First-principles data

CuGa2AsS2 (I-4m2), +2% uniaxial strain along [100]; PET-MAD-S 1.6+D3(BJ) (machine-learned potential); lowest optical-branch frequency at the BZ center (negative for an imaginary mode): 71.12 cm-1
InAl2GaTeSe3 (Cm); HSE06+D3(BJ); formation energy per atom: -0.61 eV/atom
BaSr3Ag4P2As2 (Cm); DFT-HSE06 (remark: doubtful: it includes the strain energy of another functional's geometry); mixing energy relative to Sr2Ag2PAs and Ba2Ag2PAs in the P-6m2 structure: 4.120 meV atom⁻¹
HgZn3S3Te (R3m), +0.8% uniaxial deformation along [1-100]; DFT-r2SCAN; calculated band gap: 0.00 eV
SrBeSbH (P3m1), -1.5% uniaxial deformation along [0001]; PET-MAD-S 1.6 (machine-learned potential); lowest optical-branch frequency at the BZ center (negative for an imaginary mode): 124.5 cm-1
ZnPd2In (Fm-3m); DFT-r2SCAN; formation energy per atom: -0.56 eV/atom
Mg6TeS5 (Pm); DFT-PBEsol; formation energy per atom: -1.30 eV/atom
BiFeO3 (Pm); r²SCAN+SOC (remark: not the ground state); largest on-site spin moment: 4.063 μB; largest single-atom μ_orb (magnitude): 0.015 μB; vs expt.: BiFeO3 (rhombohedrally distorted perovskite, R3c): ordered moment = 4.11 μB (single crystal, for Fe)